DFT results

OsSbSe [P21/c] was studied in HSE06, where its calculated band gap equals 1.79 eV. Within r2SCAN+U, titanium vanadium oxide (TiVO$_4$) [Amm2] is found to have a calculated band gap of 1.00 eV. MgGeSi [Cmcm] was studied in r2SCAN, where its calculated band gap equals 0.00 eV. Zn$_2$TeS [I$\bar{4}$2d] was studied in HSE06, where its calculated band gap equals 2.58 eV. Experiment gives ZnS0.5Te0.5 (alloy) a band gap of 2.36 eV. BiNbO4 [Pnna] was studied in r2SCANh, where its calculated band gap equals 4.30 eV. Measurements on it find an optical gap of 3.08 eV (at an unstated temperature, by diffuse reflectance, on a polycrystal). chalcopyrite AgInTe$_2$ was studied in r2SCAN, where its calculated band gap equals 0.55 eV. In experiments on AgInTe2 (I-42d), the band gap is 0.96 eV. Within HSE06, arsenopyrite-type FeAsTe is found to have a calculated band gap of 1.54 eV. Within HSE06, BaZnO2 [P3121] is found to have a calculated band gap of 3.98 eV.